Computed values

tetragonal CuZn14InS16 [No. 121] by r2SCANh => calculated band gap 2.3 eV
orthorhombic PbVO3Cl [No. 62] by G0W0 with spin-orbit coupling => calculated band gap 3.7 eV; vs experiment: band gap 2.25 eV (powder, diffuse reflectance)
rhombohedral Ca6Zr7Tc(BO3)14 [No. 148] by HSE06 => calculated band gap 1.8 eV
monoclinic Ag12V12BrF71 [No. 6] by r²SCAN => calculated band gap 0.8 eV